First-principles data

crystal; space group; system; method; result; measured
orthorhombic ordered Mg0.875Cd0.125O; #47; using the Mg7ZnO8 cell parameters; DFT-PBEsol; calculated Eg (direct) 3.794 eV; -
Na3LiH4S4; P1; -; EV93; calculated Eg (direct) 4.013 eV; -
orthorhombic LaYO3; #62; (001) plane strained biaxially by +1.2%; DFT-HSE06; calculated Eg (direct) 6.335 eV; -
tetragonal CsCa4P2As; #123; -; DFT-HSE06; "calculated Eg (direct) 1.511 eV; directionally averaged hole effective mass (harmonic mean) 0.594 m₀; C11 58.69 GPa; C12 12.62 GPa; C13 3.68 GPa; C33 24.61 GPa"; -
Pb3TeO4I2; Amm2; -; DFT-HSE06; calculated Eg (direct) 2.964 eV; -
trigonal GaSiO3; #162; -; DFT-HSE06; "calculated Eg (direct) 5.442 eV; directionally averaged hole effective mass (harmonic mean) 0.592 m₀"; -
orthorhombic CsPSSe2; #71; -; TM; calculated Eg (direct) 1.346 eV; -
monoclinic LaScTa2O8; #5; (100) plane strained biaxially by -1%; RS-DDH; calculated Eg (direct) 5.902 eV; -
cubic GaVO4; #216; -; PBEsol+U; calculated Eg (direct) 3.815 eV; -
HgGaI4; P-1; -; RS-DDH; calculated Eg (direct) 3.254 eV; -
trigonal MgPbZnSe3; #156; using the MgHgZnSe3 cell parameters; DFT-HSE06; calculated Eg (direct) 1.843 eV; -
rhombohedral CsAuBr6; #148; -; r2SCAN+D3(BJ)-ATM; calculated Eg (direct) 0.845 eV; -
hexagonal ScAlCO; #186; under uniaxial strain of +1.6% in the [1-100] direction, other dimensions fixed; DD-RSH-CAM; calculated Eg (direct) 3.666 eV; -
rhombohedral BAs; #166; using the BP cell parameters; DFT-PBEsol; calculated Eg (direct) 2.272 eV; unstrained BAs (F-43m): smallest direct gap 4.12 eV (298 K, ellipsometry)
trigonal Na2HfF6; #162; -; AM05; calculated Eg (direct) 7.661 eV; -
tetragonal Rb2CdGeS4; #82; using the K2CdGeS4 cell parameters; SCAN+rVV10; calculated Eg (direct) 2.758 eV; -
tetragonal AlBP2; #115; (001) plane strained biaxially by -0.5%; DFT-PBEsol; calculated Eg (direct) 0.596 eV; -
tetragonal ordered In0.5Al0.5P; #115; (100) plane strained biaxially by -3%; DFT-HSE06; calculated Eg (direct) 1.665 eV; In0.5Al0.5P (alloy, F-43m): smallest direct gap 2.69 eV (film, 5 K)
zircon-type LuVO4; #141; +2.4% biaxial strain in (001), no Poisson relaxation; DFT-HSE06; "calculated Eg (direct) 4.589 eV; strain energy 12.97 meV/atom; average in-plane normal stress (+ tensile, − compressive) 6.244 GPa"; unstrained LuVO4 (I41/amd): band gap 3.8 eV (single crystal)
2H-SnS2; -; +4.5% shear, axes [11-20] and [1-100]; HSE06+D3(BJ); calculated Eg (direct) 2.733 eV; unstrained SnS2 (P-3m1): smallest direct gap 2.88 eV (optical measurement)
orthorhombic ordered Sn0.125Ge0.125Si0.75; #25; +3% shear, axes [010] and [001]; DFT-r2SCAN; calculated Eg (direct) 0.480 eV; -
monoclinic AgHg2ScSe3S; #8; -; DFT-r2SCAN; calculated Eg (direct) 1.090 eV; -
triclinic C2ClNO; #2; -; r2SCAN+D3(BJ); calculated Eg (direct) 3.744 eV; -
GaAlBAs3; P3m1; +1.5% biaxial strain in the (0001) plane; DFT-HSE06; calculated Eg (direct) 0.896 eV; -